Simulation summary

Ge3Si7 [Cm], -0.8% uniaxial strain along [010] by GFN1-xTB (tight binding) -> calculated energy gap 0.24 eV; vs expt.: Si0.70Ge0.30 (alloy, amorphous): optical gap = 1.5 eV (film, hydrogenated (a-Si1-xGex:H))
As1 B1 [P6_3/mmc, no. 194] by vdW-DF -> calculated energy gap 0.34 eV; vs expt.: As1 B1 (cubic, F-43m): band gap = 1.81 eV
rock salt SrSe, +1.2% uniaxial strain along [001] by GW (G0W0 from PBE) -> calculated energy gap 3.48 eV; vs expt.: unstrained SrSe (NaCl structure, Fm-3m): band gap = 3.81 eV (2 K, indirect, X-Gamma)
Ga1 S1, 2D form by HSE06@PBE -> calculated energy gap 3.23 eV
Ge3 Ir1 La1 [I4mm, no. 107], +2% biaxial strain in the (001) plane, other dimensions held by DFT-PBEsol -> calculated energy gap 0.00 eV; vs expt.: unstrained Ge3 Ir1 La1 (I4mm): band gap = 0 eV (a metal, no gap)
Cr1 O4 V1 [Cmmm, no. 65], started as Cmmm by DFT-HSE06 -> calculated energy gap 0.00 eV; vs expt.: Cr1 O4 V1 (phase II): band gap = 2.6 eV
Br1 Cl2 Cs1 Pb1 [P4/mmm, no. 123] by GW (G0W0 from PBE) -> calculated energy gap 3.03 eV; vs expt.: Br1 Cl2 Cs1 Pb1 (alloy, Pnma): band gap = 2.88 eV
S4 Se3 Zn7 [R3m, no. 160] by optB88-vdW -> calculated energy gap 1.28 eV
layered hexagonal AlN, +1.5% biaxial strain in the (10-10) plane by DFT-PBEsol -> calculated energy gap 3.19 eV; vs expt.: unstrained AlN (2H, P63mc): band gap = 6.2 eV (direct)
cubic perovskite PbTiO3 by mBJ -> calculated energy gap 2.21 eV
Hg1 Te6 Zn5 [Cm, no. 8], -3% biaxial strain in the (100) plane, other dimensions held by DFT-PBEsol -> calculated energy gap 0.98 eV
O4 Pb3 Zn1 [P4mm, no. 99] by HSE06@PBE -> calculated energy gap 2.35 eV